Q: What does PBE give for a neutral Li vacancy (V_Li) in LiSr4Mg [I422, no. 97] (24-atom simulation cell, with respect to the elemental phases) (remark: doubtful: it includes the strain energy of another functional's geometry)?
A: The defect formation energy is 0.80 eV.

Q: What does PBEsol give for a C substitutional on N (C_N) (site 7 of 8) in ordered Ta0.375Nb0.625N [P3m1, no. 156] (4.17% C substitution) (remark: doubtful)?
A: The density of states within about 0.4 eV of the Fermi level is 0.157 states/eV per atom.

Q: What does PBE give for the (11-20) surface plane of CoNiSi4 [R-3m, no. 166] (d_slab = 7.6 Å)?
A: The mean distance to the nearest neighbour is 2.322 Å, the distance between the film's outermost nuclei is 5.844 Å and the shortest distance between two atoms is 2.293 Å.

Task: estimate the HSE06@PBE result for a neutral P-on-Ga antisite (P_Ga) in Ga2AlPAs2 [Imm2, no. 44] (30-atom supercell).
Answer: theoretical widest gap near the Fermi level 0.844 eV and theoretical gap between filled and empty levels 0.555 eV

Task: estimate the rev-vdW-DF2 result for a Sb substitutional on Ta (Sb_Ta) in ZrTaTe4 [P-3m1, no. 164] (1 of 4 replaced).
Answer: lattice constant a 3.923 Å, lattice constant c 13.19 Å, mean distance from the doped site to its 6 nearest neighbours 2.962 Å and change in volume per atom 4.548 %

Task: estimate the r2SCAN result for the (11-20) surface plane of LiGaAsI [R3m, no. 160] (d_slab = 8.3 Å) (remark: doubtful: it includes the strain energy of another functional's geometry).
Answer: surface energy 0.40 J/m²

Task: estimate the PBEsol result for a neutral O vacancy (V_O) (site 1 of 2) in GaAlO3 [R32, no. 155] (40-atom supercell).
Answer: theoretical widest gap near the Fermi level 3.252 eV and theoretical gap between filled and empty levels 3.252 eV
Experimentally, GaAlO3 (alloy, R-3c) has a band gap of 6.45 eV (film, XPS energy-loss onset).

Q: What does PBEsol give for the (11-20) surface of B3BiAsSb [P3m1] (3.7 Å film)?
A: The theoretical band gap is 0.85 eV.

Q: What does PBE give for the (11-20) surface plane of CuPt-type In0.5Ga0.5As (d_slab = 6.2 Å)?
A: The ionization potential is 4.85 eV.

Q: What does r2SCAN give for a (100) film of NbAsP (about 8 Å thick (on the ordered crystal's own axes), with Ge for the outermost As)?
A: The work function is 3.93 eV.

Q: What does PET-MAD-S 1.6 (machine-learned potential) give for Al4N3F3 [C2, no. 5]?
A: The shear modulus (Hill average) is 84.95 GPa, the Young's modulus (Hill average) is 209.0 GPa, the Poisson's ratio (Hill average) is 0.230, the longitudinal speed of sound in a polycrystal is 8.273 km/s, the transverse speed of sound in a polycrystal is 4.899 km/s and the elastic Debye temperature is 757.3 K.

Q: What does rVV10 give for the (110) surface plane of α-Sn (7.0 Å film with H-terminated surfaces) (remark: doubtful: it includes the strain energy of another functional's geometry)?
A: The surface energy relative to the bulk and H2 molecules is 0.641 J/m².

Task: estimate the PBEsol result for the (100) surface plane of Zr2N [P4_2/mnm, no. 136] (d_slab = 10.7 Å).
Answer: work function 3.36 eV

Q: What does HSE06@PBE give for a (110) surface slab of InSb (approx. thickness 9 Å, As instead of the outermost Sb)?
A: The electron affinity is 4.06 eV.

Task: estimate the r2SCAN+rVV10 result for a 2D sheet of HfPt2S6 [C2/m, no. 12] (thickness 1 layer).
Answer: ionization potential 6.36 eV

Task: estimate the LAK result for a neutral N vacancy (V_N) in ScCu2N2I [P-6m2, no. 187] (24-atom simulation cell, with respect to the elemental phases) (remark: doubtful: it includes the strain energy of another functional's geometry).
Answer: defect formation energy -0.93 eV